Simulation summary

## Nb3Al3Si2C4 (space group No. 164)
GGA-PBEsol results
remark: without LO-TO splitting
highest phonon wavenumber at q = 0 (without LO–TO splitting): 696 1/cm

## AlBN2 (space group No. 115), +2% (001) biaxial strain
GGA-PBEsol results
remark: without LO-TO splitting
highest phonon wavenumber at q = 0 (without LO–TO splitting): 1031 1/cm

## Sr2NbO4 (space group No. 139), uniaxial strain ε = -1% along [110]
HSE results
remark: without LO-TO splitting
highest phonon wavenumber at q = 0 (without LO–TO splitting): 621 1/cm

## HfMnRuRh (space group No. 216)
HSE results
remark: without LO-TO splitting
highest phonon wavenumber at q = 0 (without LO–TO splitting): 220 1/cm

## CdGa4Sb4Se (space group No. 160)
PET-OMAD-S (machine-learned potential) results
remark: without LO-TO splitting
highest phonon wavenumber at q = 0 (without LO–TO splitting): 236 1/cm

## In2At3 (space group No. 141)
PET-MAD-S 1.6 (machine-learned potential) results
remark: without LO-TO splitting
highest phonon wavenumber at q = 0 (without LO–TO splitting): 113 1/cm

## ordered GaP0.5As0.25Sb0.25 (space group No. 156)
HSE results
remark: without LO-TO splitting
highest phonon wavenumber at q = 0 (without LO–TO splitting): 368 1/cm

## ordered Mg0.4Zn0.6Se0.2Te0.8 (space group No. 160)
r²SCAN results
remark: without LO-TO splitting
highest phonon wavenumber at q = 0 (without LO–TO splitting): 311 1/cm

## RbK2LuBr6 (space group No. 146)
MACE-MPA-0 (machine-learned potential) results
remark: without LO-TO splitting
highest phonon wavenumber at q = 0 (without LO–TO splitting): 155 1/cm

## Y2RuTe (space group No. 166)
r²SCAN results
remark: without LO-TO splitting
highest phonon wavenumber at q = 0 (without LO–TO splitting): 192 1/cm

## L12 TiPt3 (space group Pm-3m), +1% uniaxial strain along [111]
EAM (force field) results
remark: without LO-TO splitting
highest phonon wavenumber at q = 0 (without LO–TO splitting): 242 1/cm

## ordered Si0.5Ge0.5 (space group No. 187)
GGA-PBEsol results
remark: without LO-TO splitting
highest phonon wavenumber at q = 0 (without LO–TO splitting): 461 1/cm
measured: Si0.5Ge0.5 (diamond-type random alloy, Fd-3m): highest zone-centre phonon 490 cm⁻¹ (film, 300 K, Raman scattering)

## HfSi3C4 (space group P-4m2)
r²SCAN results
remark: without LO-TO splitting
highest phonon wavenumber at q = 0 (without LO–TO splitting): 865 1/cm

## CuSiP2 (space group No. 122), at the lattice parameters of CuGeP2
GGA-PBEsol results
remark: without LO-TO splitting
highest phonon wavenumber at q = 0 (without LO–TO splitting): 430 1/cm

## 8H-SiC (space group P63mc), at 2 GPa
r²SCAN results
remark: without LO-TO splitting
highest phonon wavenumber at q = 0 (without LO–TO splitting): 974 1/cm
measured: SiC (3C (zinc blende), F-43m) at ambient pressure: highest zone-centre phonon 797.5 cm⁻¹ (292 K, FTIR reflectance)

## LiVOsSn (space group No. 216)
GGA-PBEsol results
remark: without LO-TO splitting
highest phonon wavenumber at q = 0 (without LO–TO splitting): 426 1/cm